formula; symmetry; theory; directionally averaged Drude plasma energy [eV]; lab value
LaTe3S; P4/nmm; r2SCAN+rVV10, from the Fermi surface; 6.44; -
YPdGa2; Cmcm, orthorhombic; r2SCAN, from the Fermi surface; 4.44; -
Cu9Zn5; R-3m; r2SCAN, from the Fermi surface; 8.22; -
Ti3CdN; Pm-3m, cubic; r2SCAN, from the Fermi surface; 2.58; -
CdI2-type palladium ditelluride; -; r2SCAN, from the Fermi surface; 5.58; plasma energy = 4.5 eV (in the basal plane, 10 K, infrared reflectivity)
CsNi2Te2; I4/mmm, tetragonal; r2SCAN, from the Fermi surface; 2.99; -
AgTe3; Im-3m, cubic; r2SCAN+rVV10, from the Fermi surface; 6.75; -
MgSc3CrZr3N8; R-3m, rhombohedral; r2SCAN, from the Fermi surface; 4.39; -
PbBi3; R-3m; r2SCAN+rVV10, from the Fermi surface; 4.06; -
CuTe3; Im-3m; r2SCAN+rVV10, from the Fermi surface; 6.94; -
HfTaC2; I41/amd, tetragonal; r2SCAN, from the Fermi surface; 6.07; -
Hf2As3; P4/nmm, tetragonal; r2SCAN+rVV10, from the Fermi surface; 4.86; -
Y2Au6In; I4/mmm, tetragonal; r2SCAN, from the Fermi surface; 5.15; -
B2 LuIr; Pm-3m; r2SCAN, from the Fermi surface; 3.96; -
BaNb3S6; P-62m, hexagonal; r2SCAN, from the Fermi surface; 1.98; -
HfWC2; R-3m, rhombohedral; r2SCAN, from the Fermi surface; 5.23; -
Sc3NCl3; I4132, cubic; r2SCAN, from the Fermi surface; 2.06; -
CuAl; Pm-3m, cubic; r2SCAN+rVV10, from the Fermi surface; 7.28; -
KTa2RuTe3; P21/m; r2SCAN, from the Fermi surface; 1.53; -
ZnAl2Ge; P4/mmm; r2SCAN, from the Fermi surface; 11.60; -
Cd2GaC; P-31m, trigonal; r2SCAN, from the Fermi surface; 4.33; -
NaCoAs; P4/nmm, tetragonal; r2SCAN, from the Fermi surface; 2.77; -
Ag3CdIn4; R-3m, rhombohedral; r2SCAN+rVV10, from the Fermi surface; 8.49; -
Ba2BiHfO6; Fm-3m, cubic; r2SCAN, from the Fermi surface; 2.69; -
ZnIn3N4; P-43m, cubic; r2SCAN+rVV10, from the Fermi surface; 3.17; -
Pd5Si3; Amm2, orthorhombic; r2SCAN, from the Fermi surface; 4.51; -
YGa2; P6/mmm, hexagonal; r2SCAN, from the Fermi surface; 4.78; -
Cs3In5F12; Im-3m, cubic; r2SCAN+rVV10, from the Fermi surface; 2.54; -